DFT results

With r²SCAN, we obtain for MoOs5Si4 (P4/mmm, tetragonal) a formation energy from the elements of -0.29 eV per atom.
With r²SCAN, we obtain for KFe3SiO7 (P3) a formation energy from the elements of -2.07 eV per atom.
With r²SCAN, we obtain for FeNi5 (C2/m) a largest site-resolved magnetic moment of 3.11 μB, a μ0M of 1.17 T, a magnitude of the spin polarisation P at the Fermi energy of 65 % and an energetic preference for ferromagnetism over the lowest-lying alternative ordering of 68 meV per magnetic atom.
Calculations on Cs2NaEuBr6 (Fm-3m) with the Hubbard-I limit (on PBEsol, with multiplets scaled to measurement) yield a Hubbard-I f-ion valence of 3 and an energy to transfer an electron from the valence band to the f shell (Hubbard-I) of 1.6 eV.